Compound & Space group & System & Theory & Remark & Result & measured \\
\hline
β′-ZnAg & - & - & LDA (VWN) & doubtful & mean Fermi velocity 14.19 10⁵ m/s & - \\
cubic boron arsenide & - & +2.25% shear strain between [110] and [001] & GGA-PBEsol & - & hole mass (harmonic mean over directions) 0.230 m_e; energy relative to the unstrained cell 3.203 meV/atom; shear stress 3.346 GPa & - \\
Hf$_2$ZrGeSi$_2$N$_8$ & C2 & +2% uniaxial strain along [010] & GGA-PBEsol & - & energy relative to the unstrained cell 2.528 meV/atom; uniaxial stress, positive in tension 3.490 GPa & - \\
CoAl3 & Pm-3m & +1.2% uniaxial strain along [111] & DFT-LDA & - & density of states within about 0.2 eV of the Fermi level 0.383 states/eV per atom; mean Fermi velocity 5.482 10⁵ m/s; energy relative to the unstrained cell 1.093 meV/atom; uniaxial stress, positive in tension 2.155 GPa & - \\
LaBi$_2$ & Cmce & - & GGA-PBEsol & - & lattice constant a 6.552 Å; lattice constant b 6.451 Å; lattice constant c 18.05 Å; density 9.694 g/cm³; mean distance to the nearest neighbour 3.193 Å; shortest distance from La to its first shell of neighbours 3.268 Å & - \\
MnFe$_2$Ni$_3$ & P4/mmm & -0.8% biaxial strain in the (001) plane & DFT-LDA & - & net moment 0.93 μB per atom & - \\
SnGeO$_4$ & Cmmm & - & GGA-PBEsol & - & calculated smallest direct gap 0.964 eV & - \\
GaAl$_3$N$_4$ & P3m1 & - & PET-MAD-S 1.6+D3(BJ) (machine-learned potential) & - & volume 10.6 Å³ per atom & - \\
NiAl (nickel monoaluminide) & P6$_3$/mmc & - & PET-OMat-S (machine-learned potential) & - & volume 12.5 Å³ per atom & NiAl (Pm-3m): volume = 11.96 Å³/atom (diffraction) \\
CdI$_2$ (cadmium(II) iodide) & - & 2D form, -2% biaxial strain in its plane & GLLB-SC & - & mean electron mass 0.47 electron masses & - \\
Ge$_3$Si$_3$N$_8$ & Pm & +1.5% biaxial strain in the (100) plane & GGA-PBEsol & - & volume 11.6 Å³ per atom & - \\
ScGaN$_2$ & P4/mmm & on the lattice of ScInN2 & GGA-PBE & - & shear modulus (Hill average) 75.75 GPa; Young's modulus (Hill average) 181.7 GPa; elastic constant C11 259.6 GPa; elastic constant C12 -29.06 GPa; elastic constant C13 79.46 GPa; elastic constant C33 130.6 GPa & - \\
Li2LaIn & Fm-3m & - & r²SCAN & - & volume 22.7 Å³ per atom & - \\
Ba$_4$HfZrTi$_2$O$_{12}$ & Amm2 & - & GGA-PBE & - & lattice constant a 8.166 Å; lattice constant b 8.265 Å; lattice constant c 8.416 Å; density 6.472 g/cm³; mean distance to the nearest neighbour 2.149 Å & - \\
wurtzite zinc sulphide & - & +2.4% uniaxial strain along [11-20] & PW91 & - & calculated smallest direct gap 1.989 eV & unstrained ZnS (2H, P63mc): band gap = 3.91 eV (2 K, gap at Gamma) \\
HfZrS$_4$ & P2/m & -1% biaxial strain in the (100) plane & GGA-PBE & - & hole mass (harmonic mean over directions) 0.617 m_e & - \\